DFT results

| crystal | symmetry | experimental value | method | result |
|---|---|---|---|---|
| Nb3C7 | Pmmm | - | PBE | net moment 0.00 μB per atom |
| YCo3ZnB | P6/mmm | - | r2SCAN | energy of formation -0.28 eV per atom |
| orthorhombic AlOsU | Cmcm, No. 63 | - | r2SCAN | energy of formation -0.41 eV per atom |
| A15 trimolybdenum silicide | - | volume 14.58 Å³/atom (diffraction) | PBE | volume 14.8 Å³ per atom |
| YIrGa | P-62m | - | r2SCAN | bulk modulus 130 GPa |
| rhombohedral Co₂Ge₃S₃ | R3̄, No. 148 | - | PBE | computed band gap 0.00 eV |
| orthorhombic MgBaH₄ | Cmcm, No. 63 | - | HSE06 | computed least direct gap 3.59 eV; density 3.41 g/cm³; energy above competing phases 5 meV/atom |
| monoclinic AlFeBaO₄ | C2, No. 5 | - | r2SCAN+U | largest atomic moment 3.68 μB; magnetisation 0.00 T; lead of parallel spins over the best other order -238 meV per magnetic atom |
| hexagonal Mo₃CsS₃ | P6₃/m, No. 176 | - | r2SCAN+rVV10 | energy of formation -0.97 eV per atom |
| rhombohedral MgY₃B₅ | R3̄m, No. 166 | - | r2SCAN | shear modulus 72 GPa; Young's modulus 176 GPa |
| orthorhombic Cr₂PrNaO₆ | Cmmm, No. 65 | - | r2SCAN | volume 10.7 Å³ per atom |
| rhombohedral RhBO₃ | R3̄c, No. 167 | - | r2SCAN+U | computed least direct gap 1.65 eV |
| tetragonal RuFeSr₂O₄ | I4/mmm, No. 139 | - | r2SCAN | volume 14.0 Å³ per atom |
| SnS | Cmc21 | SnS (orthorhombic, Pnma): band gap 1.08 eV | evGW0 | computed band gap 1.57 eV |
| orthorhombic CuBiI₄ | Imma, No. 74 | - | r2SCAN+rVV10 | mass that the first step gives off as I 16.3 % |
| hexagonal Co₄PrB | P6/mmm, No. 191 | volume 13.02 Å³/atom (diffraction) | r2SCAN | volume 13.0 Å³ per atom |